PBE gives Al<sub>2</sub>O<sub>6</sub>SrTi [P4/mmm] (on the lattice of SrAl2ZrO6) an electron effective mass of 0.91 m_e. PET-OMat-S (machine-learned potential) gives CoFeO<sub>2</sub> [P4/mmm] (+1.5% biaxial strain in the (001) plane) (remark: not the ground state) a strain energy E<sub>s</sub> of 1.930 meV per atom and an avg. in-plane stress (+ = tension) of 2.021 GPa. PBE predicts that IrCo [P63/mmc] (+3.6% biaxial strain in the (0001) plane, other dimensions held) (remark: not the ground state) has a mean nearest-neighbour distance of 2.635 angstrom, a smallest first-neighbour distance of iridium of 2.635 angstrom and a largest Ir–ligand distance in the first coordination shell of 2.764 angstrom. rev-vdW-DF2 gives SnF<sub>4</sub> (tin(IV) fluoride) [I4/mmm] (-0.8% biaxial strain in the (001) plane) a calculated minimum direct band gap of 3.277 eV. PBE gives perovskite potassium nickel trifluoride (remark: not the ground state) a volume per atom of 13.5 A^3/atom. MACE-MPA-0 (machine-learned potential) gives BMn<sub>3</sub> [Cmcm] a volume per atom of 9.5 A^3/atom. rigid-ion Morse (force field) predicts that Ba2CaTi3O9 [P-3m1] has an incompressibility of 166 GPa. r2SCAN predicts that NiAuSn8 [C222] (+3% biaxial strain in the (001) plane) (remark: doubtful) has a strain energy E<sub>s</sub> of 15.18 meV per atom. HSE06 gives GeSSe [Imma] a calculated bandgap of 0.00 eV. LDA predicts that Al3PAs2 [I-4m2] (+2.25% uniaxial strain along [100]) has a softest optical mode frequency at q = 0 (negative if unstable) of 90.81 cm-1, a mean high-frequency relative permittivity of 9.173 and an isotropically averaged refractive index n(λ → ∞) of 3.029. PBEsol gives Ge<sub>2</sub>N<sub>2</sub>O [Cmc2<sub>1</sub>] a directionally averaged hole effective mass (harmonic mean) of 1.511 m_e. LDA predicts that ordered GeS<sub>0.25</sub>Se<sub>0.75</sub> [Pm] (remark: doubtful: it includes the strain energy of another functional's geometry) has a ΔH<sub>f</sub> of -0.24 eV per atom. GW (G₀W₀@PBE) gives AlBNP [R3m] (+2% biaxial strain in the (0001) plane) a calculated minimum direct band gap of 2.691 eV. revPBE+D3(BJ) gives Rb<sub>2</sub>TeI<sub>6</sub> (rubidium hexaiodotellurate) [Fm-3m] a mean high-frequency relative permittivity of 5.648, an isotropically averaged refractive index n(λ → ∞) of 2.377 and an extraordinary minus ordinary refractive index of 0.000. PET-OMat-S (machine-learned potential) predicts that HfSi (hafnium monosilicide) [Cmmm] has an E − E(Pnma) of 358.5 meV per atom. In the lab, Te (P3221) shows a volume of 33.77 Å³/atom (diffraction). PBE predicts that Te (tellurium) [Pmma] has a volume per atom of 32.6 A^3/atom.